DFT results

Within r2SCAN meta-GGA, rhombohedral MoSc₁₅Bi₁₆O₄₈ [R3] (remark: the magnetic order is undecided) is found to have a maximum local moment m_max of 1.65 Bohr magnetons, a μ0M of 0.03 T and an energy of the lowest non-ferromagnetic order relative to the ferromagnetic state of 0.0 meV per magnetic atom.
orthorhombic Gd₃SbO₇ [Cmcm] was studied in HSE06 hybrid DFT, where its theoretical smallest direct band-gap energy Eg,dir equals 4.94 eV.
Within r2SCAN meta-GGA, the (1 1 1) facet of cubic SnNi₂Mg [Fm3̄m] (NSP calculation) is found to have a surface energy γ of 1.37 J m⁻².
Within the study of doping limits (r²SCAN+rVV10, against HSE06's band edges), Ba4HfSb4 [P-43n] is found to have an upper limit of the Fermi level under n-type doping, measured down from the CBM of 0.06 eV and a VBM-referenced Fermi energy at the hole-doping limit of 0.11 eV.
orthorhombic GaBaN [Cmcm] was studied in r²SCAN+rVV10, where its ΔEf equals -0.69 eV/atom.
monoclinic Ag₃KTe₂ [C2/m] was studied in r²SCAN+rVV10, where its net spin moment equals 0.00 μ_B/atom.
Within r2SCAN meta-GGA, the Heᵢ defect in orthorhombic Nb₂TaB₄ [Immm] is found to have a binding energy for single-He insertion of -5.76 eV, a relaxation volume of one He interstitial of 5.2 Å³ and a change in the cell's net magnetic moment due to a single helium interstitial of 0.00 Bohr magnetons.
orthorhombic Ti₄BN₂ [Cmcm] was studied in r2SCAN meta-GGA, where its compression modulus equals 232 GPa.
Within an optimally tuned hybrid with spin-orbit coupling, orthorhombic AuK₂P [Cmcm] is found to have a theoretical E_gap of 1.69 eV.
FeSbSe [P21/c] was studied in HSE06 with spin-orbit coupling where it matters, averaged at 300 K, over all directions, where its average hole effective mass (HSE06) equals 0.70 mₑ.
Within r²SCAN+rVV10, MnZr3S8 [R-3m] is found to have a theoretical smallest direct band-gap energy Eg,dir of 0.56 eV.
Within G0W0@r²SCAN, orthorhombic TaSbO₄ [Pbcn] is found to have a theoretical G₀W₀ gap of 3.95 eV. In experiments on TaSbO4 (Pna21), the band gap is 3.7 eV (powder, diffuse reflectance).
Within r2SCAN meta-GGA, Cs2Sn2O3 [Pnma] is found to have a depth of the hole polaron level of 1.17 eV and a hole self-trapping energy of 0.437 eV.
The (010) surface of Fe7Ni5 [Cmmm] was studied in r2SCAN meta-GGA, where its surface energy γ equals 2.41 J m⁻².
Within r²SCAN+rVV10, the (1 0 0) facet of cubic BeHg₃Te₄ [P4̄3m] is found to have a surface energy γ of 0.27 J m⁻².
orthorhombic Zn₂SiO₄ [Pbca] (carriers: electrons) was studied in HSE06 hybrid DFT, where its minimum vertical separation between the two lowest conduction bands near the CBM (HSE06, up to 5 eV) equals 1.56 eV.